Computed values

With PBEsol, we obtain for tetragonal HfAlC₂ in P4/mmm (uniaxial strain ε = -2.4% along [001]) an atomic volume of 11.1 Å^3/atom. Calculations on InGa3Sb2As2 in Amm2 with SevenNet-0 (machine-learned potential) yield an atomic volume of 28.3 Å^3/atom. In the lab, unstrained NbO (Pm-3m) shows a volume of 12.44 Å³/atom (diffraction). Calculations on cubic niobium(II) oxide in Pm-3m ((110)-plane biaxial strain: +3%) with r2SCAN yield an atomic volume of 13.0 Å^3/atom. Experiment gives unstrained Co2Si (Pnma) a volume of 10.89 Å³/atom (diffraction). With r2SCAN, we obtain for cubic dicobalt silicide in Fm-3m ((001)-plane biaxial strain: +2%) an atomic volume of 12.1 Å^3/atom. Experimentally, unstrained W (Pm-3n) has a volume of 16.42 Å³/atom (diffraction). With EAM (force field), we obtain for W in Pm-3n (+2.4% biaxial strain in the (110) plane) an atomic volume of 15.7 Å^3/atom. With LDA, we obtain for rhombohedral MgLa₂SnO₆ in R-3 an atomic volume of 12.4 Å^3/atom. Calculations on monoclinic Mg₃Te₂S in Cc ((001)-plane biaxial strain: +0.75%) with LDA yield an atomic volume of 28.7 Å^3/atom. Calculations on monoclinic SrRu₂S₄O₂ in C2 ((001)-plane biaxial strain: +1%) with r2SCAN yield an atomic volume of 19.1 Å^3/atom. Calculations on cubic CsRbCdZnF₆ in F-43m with HSE06 yield an atomic volume of 16.2 Å^3/atom. With r2SCAN+rVV10, we obtain for orthorhombic PbCd₃Se₃Te in Pmm2 ((010)-plane biaxial strain: -1.5%) an atomic volume of 32.1 Å^3/atom. Calculations on rhombohedral ScGaZnO₄ in R3m with LDA yield an atomic volume of 11.0 Å^3/atom. Calculations on Ir2InGa in P4/mmm with vdW-DF-cx yield an atomic volume of 15.4 Å^3/atom. Calculations on tetragonal NbPd₂ in I4/mmm with rMS-RPBEl yield an atomic volume of 15.8 Å^3/atom. With PBEsol, we obtain for Ba2RuSnO6 in P4/mmm an atomic volume of 13.3 Å^3/atom. Calculations on η-trimanganese dinitride in I4/mmm with r2SCAN yield an atomic volume of 10.6 Å^3/atom. With MS-B86bl, we obtain for orthorhombic TaMoAu₂ in Cmmm an atomic volume of 16.5 Å^3/atom. With r2SCAN, we obtain for monoclinic Pb₂CdS₂Se in Cm an atomic volume of 26.9 Å^3/atom. Calculations on trigonal Tl₂PbCl₆ in P-3m1 with HSE06 yield an atomic volume of 32.9 Å^3/atom. Calculations on cubic WRu₂Cu in Fm-3m with r2SCAN yield an atomic volume of 13.7 Å^3/atom. With PET-OMat-S (machine-learned potential), we obtain for tetragonal GaB₂N₂P in I-4m2 (pressure: 9 GPa) an atomic volume of 9.3 Å^3/atom. With r2SCAN-L, we obtain for AlBP2 in R3m (at 1.5 GPa) an atomic volume of 15.7 Å^3/atom. Calculations on orthorhombic Hg₄BeSe₂Te₃ in Imm2 with r2SCAN yield an atomic volume of 30.2 Å^3/atom. Calculations on monoclinic ReWCr₁₀ in C2/m with PBEsol (remark: doubtful: it relaxed to a cell whose proportions differ from the given one's by over 8%) yield an atomic volume of 11.9 Å^3/atom. Calculations on rhombohedral Ti₂Nb₂Ru in R-3m with PET-OMat-S (machine-learned potential) yield an atomic volume of 16.7 Å^3/atom.